Computed values

Crystal & Symmetry & Case & Functional & Remark & Result & lab value \\
\hline
FeNi6Si & P4/mmm & (001) surface & r2SCAN & - & surface energy 2.44 J/m2 & - \\
Bi3SbS6 & P21/m & - & r2SCAN & - & electronic permittivity by r2SCAN 11.43 & - \\
Ir$_{2}$Si$_{3}$Te$_{3}$ & R$\bar{3}$ & - & r2SCAN+rVV10 & - & formation energy -0.43 eV/atom & - \\
BaSr2In6O12 & P-6 & - & r2SCAN & - & net magnetic moment 0.00 μB/atom & - \\
FeAlGe$_{2}$O$_{7}$ & P$\bar{1}$ & - & r2SCAN+U & - & volume 9.4 Å³/atom & - \\
Tm$_{3}$Pt$_{2}$Ga$_{9}$ (100) surface & Immm & - & r2SCAN & - & surface energy 1.28 J/m2 & - \\
AlAgCa₃As₂Se₂ & P2₁/c, monoclinic & - & HSE06 & - & volume 23.9 Å³/atom & - \\
Li$_{2}$Ni$_{5}$O$_{6}$ & R$\bar{3}$m & - & r2SCAN+U+rVV10 & the magnetic order is undecided & net magnetic moment 0.00 μB/atom & - \\
RbBiS$_{2}$ & R$\bar{3}$m & - & HSE06 & - & calculated band gap 2.05 eV & band gap 1.36 eV (300 K, thermal gap) \\
ThTi$_{2}$O$_{6}$ & C2/c & - & r2SCAN & - & net magnetic moment 0.00 μB/atom & - \\
Sn$_{5}$O$_{6}$ (210) surface & P$\bar{1}$ & - & r2SCAN & perhaps lowered by a distortion & surface energy 0.42 J/m2 & - \\
CsRh$_{16}$Al$_{12}$As$_{4}$ & P4/mmm & - & r2SCAN & - & formation energy -0.94 eV/atom & - \\
AcTcGe$_{3}$ & Pm$\bar{3}$n & - & r2SCAN & the magnetic order is undecided & net magnetic moment 0.02 μB/atom & - \\
spinel ZnGa2O4 & Fd-3m & - & DD-r2SCANH with spin-orbit coupling & - & calculated band gap 5.71 eV & - \\
ordered In$_{0.8}$Ga$_{0.2}$As & R3m & - & HSE06 & - & calculated least direct gap 0.35 eV; calculated band gap with spin-orbit coupling 0.23 eV & In0.8Ga0.2As (alloy, F-43m): band gap 0.51 eV (film, 300 K, direct; epitaxial single crystal on (100) GaAs, n = 1e17-1e18 cm-3, electroreflectance), band gap 0.51 eV (film, 300 K, direct, epitaxial single crystal on (100) GaAs, n = 1e17 to 1e18 cm-3, electroreflectance) \\
NaBiS2 & C2/c & (001) surface & r2SCAN & - & surface energy 0.29 J/m2 & - \\
MnV$_{2}$O$_{7}$ & C2/c & - & r2SCAN+U & - & calculated band gap 1.28 eV & - \\
LiCdGaS3 & Cc & - & r2SCAN+rVV10 & - & net magnetic moment 0.00 μB/atom & - \\
Ti$_{2}$(OH)$_{2}$C & R$\bar{3}$m & - & r2SCAN+D4 & - & net magnetic moment 0.00 μB/atom & - \\
Ba$_{2}$Si$_{3}$O$_{8}$ & P2$_{1}$/c & - & r2SCAN & - & density 3.95 g/cm³; energy above competing phases 0 meV/atom; cohesive energy 6.34 eV/atom & density 3.93 g/cm³ \\
CuBe4CoO6 & P63/mmc & (11-20) surface, no spin & r2SCAN+U & - & surface energy 1.68 J/m2 & - \\
Bi$_{2}$Th$_{2}$O$_{7}$ & Fd$\bar{3}$m & - & r2SCAN & - & volume 15.7 Å³/atom & - \\
1T-VSe$_{2}$ & - & - & r2SCAN+rVV10 & - & formation energy -0.84 eV/atom & - \\
Ge$_{2}$Te$_{5}$ & R$\bar{3}$m & - & r2SCAN+rVV10 & - & net magnetic moment 0.00 μB/atom & - \\
Ca$_{2}$Mg$_{4}$P$_{3}$Cl$_{3}$ & P$\bar{3}$ & - & HSE06 & - & net magnetic moment 0.00 μB/atom & - \\
CaZn$_{4}$Se$_{5}$ & P2$_{1}$3 & - & r2SCAN+rVV10 & - & volume 22.9 Å³/atom & - \\
FeB-type MnB & Pnma & - & r2SCAN & - & shear modulus 194 GPa; Young's modulus 471 GPa & - \\
Sc$_{2}$Hf$_{2}$O$_{7}$ & C222$_{1}$ & - & HSE06, of the electrons alone, at long wavelengths & - & birefringence 0.053; refractive index 2.036 & - \\
NiNb2O6 & Pbcn & - & r2SCAN+U & the magnetic order is undecided & largest atomic moment 1.70 μB; magnetisation 0.23 T; lead of parallel spins over the best other order 0.0 meV per magnetic atom & - \\
BaMg$_{6}$Al$_{6}$Ti$_{2}$O$_{20}$ & R$\bar{3}$ & - & r2SCAN+U & - & net magnetic moment 0.00 μB/atom & - \\
ZrSiO4 & I41/amd & - & G0W0 with spin-orbit coupling & - & calculated band gap 7.30 eV & band gap 7.1 eV (estimate from synchrotron-excited luminescence spectra) \\
ordered Ti$_{3}$In$_{0.5}$Ga$_{0.5}$ (221) surface & Pm$\bar{3}$ & - & PBEsol & - & surface energy 2.10 J/m2 & - \\